DFT results

MgNaO4P (I-4, tetragonal), at p = 20 GPa; r2SCAN+D3(BJ)-ATM+SOC; computed bandgap 6.47 eV
Al7Pt (C2/m, monoclinic); PBEsol (remark: without LO-TO splitting); top zone-centre optical mode 376 cm-1
SSeY2 (R3m, rhombohedral); HSE06; atomic volume 22.5 Å³/atom
LiNbO3-type O3TiZn (R3c, rhombohedral); PBEsol; lowest q = 0 optical phonon frequency ν_opt (minus sign if imaginary) 122.4 cm-1; κ_l,avg (300 K) 4.756 W/(m K); lattice thermal conductivity perpendicular to the c axis at 300 K 4.598 W/(m K); c-axis component of the lattice thermal conductivity tensor at 300 K 5.072 W/(m K); average lattice thermal conductivity of the isotopically pure crystal at 300 K 4.785 W/(m K)
Hf3Nb5Ru4 (I4/mmm, tetragonal), +1% strain applied along the [001] axis; r2SCAN (remark: without LO-TO splitting); top zone-centre optical mode 234 cm-1
MgSc2Se4 (R3m, rhombohedral); LDA; atomic volume 25.0 Å³/atom
In3GaAlP5 (Cm); PET-OMat-S+D3(BJ) (machine-learned potential); atomic volume 23.2 Å³/atom
Se4TeZn5 (I-4m2, tetragonal), (100) in-plane biaxial strain of -2%; Stillinger-Weber (force field); atomic volume 23.4 Å³/atom
Al3PSb2 (I-4m2, tetragonal); r2SCAN (remark: without LO-TO splitting); top zone-centre optical mode 389 cm-1
CuAuSn (F-43m); r2SCAN (remark: without LO-TO splitting); top zone-centre optical mode 157 cm-1
Sc4In2AlN7 (R3m); r2SCAN; ΔH_f -1.37 eV/atom
Au2CaGa2Sc (P-3m1, trigonal); PET-OMAD-S (machine-learned potential) (remark: without LO-TO splitting); top zone-centre optical mode 218 cm-1
Ga2Mg (P6/mmm, hexagonal); PBEsol (remark: doubtful); mean magnitude of the group velocity on the Fermi surface 12.04 10⁵ m/s
Cs2GeMgTe4 (I-42m, tetragonal); PBEsol; atomic volume 36.7 Å³/atom
Ge2SSe3Sn2 (R3m, rhombohedral); r2SCAN (remark: doubtful: the gap is so narrow that the bands may be inverted); hole effective mass (harmonic mean over directions) 0.315 m0
CaO8TeZr2 (Cmmm, orthorhombic); PBEsol (remark: without LO-TO splitting); top zone-centre optical mode 770 cm-1
Ag3Al4Au (P4/mmm, tetragonal); WC; electronic DOS in a window of about ±0.2 eV centered on the Fermi energy 0.263 states/eV per atom
BaIrRhO6 (P312); HSE06 (remark: doubtful); computed lowest direct bandgap 0.716 eV
Hf2RuZn (Fm-3m, cubic); PBEsol; atomic volume 17.1 Å³/atom
alpha-SSn (Pnma, orthorhombic); r2SCAN; cell length a 11.39 Å; lattice constant b 3.957 Å; lattice parameter c 4.548 Å; calculated density 4.885 g/cc; avg. NN distance r_NN 2.634 Å; minimum first-shell distance around S 2.634 Å [observed: a = 11.4, b = 4.091, c = 4.21 Å (diffraction, on the paper's own axes), density 5.22 g/cm³ (orthorhombic, 298 K)]
Cs2HgClBr3 (Immm), +0.5% biaxial strain in the (100) plane; DD-r2SCANH; computed bandgap 3.39 eV
2H-TaSe2 (P63/mmc); r2SCAN+D3(BJ); electronic DOS in a window of about ±0.2 eV centered on the Fermi energy 0.782 states/eV per atom
HfMo2Si4Ti (Pm, monoclinic); TM (remark: doubtful: it includes the strain energy of another functional's geometry); ΔH_f -0.65 eV/atom
CuGaSe2 (P3m1); PBEsol; electronic DOS in a window of about ±0.2 eV centered on the Fermi energy 0.179 states/eV per atom; mean magnitude of the group velocity on the Fermi surface 2.711 10⁵ m/s